Calculated properties

Task: estimate the B3LYP result for In9Al2GaSe12 in P31m.
Answer: theoretical band gap 1.72 eV

Q: What does GGA-PBE give for ordered In0.2Ga0.4Al0.4Sb in Imm2?
A: The arithmetic mean of the Voigt and Reuss shear moduli is 26.89 GPa and the Young's modulus E in the Hill approximation is 67.52 GPa.

Q: What does PBE+D3 give for a freestanding sheet of ordered GaTe0.25Se0.75 in Cm (layer count 2)?
A: The theoretical lowest direct band-gap energy E_dir is 1.347 eV.

Q: What does GGA-PBEsol give for titanium orthosilicate in I-4m2 (remark: doubtful)?
A: The hole conductivity effective mass (directional harmonic mean) is 4.211 m_e.

Q: What does PBE0@PBE give for ordered GeS0.5Se0.5 in Pmc2_1?
A: The theoretical band gap is 1.99 eV.
When GeS0.5Se0.5 (alloy, Pnma) is measured, the band gap is 1.28 eV (optical absorption).

Q: What does CHGNet 0.3.0+D3(BJ) (machine-learned potential) give for Cs2HgO2 in I4/mmm?
A: The mean atomic volume is 28.1 Å3/atom.
Experimentally, it has a volume of 27.46 Å³/atom (diffraction).

Task: estimate the PBE+D3 result for a sheet of Al5GaSe3S3.
Answer: enthalpy of formation -0.68 eV atom⁻¹

Task: estimate the HSE06@PBE result for the (010) surface of YInB2N4 in Cm (4.3 Å film).
Answer: ionisation energy 4.92 eV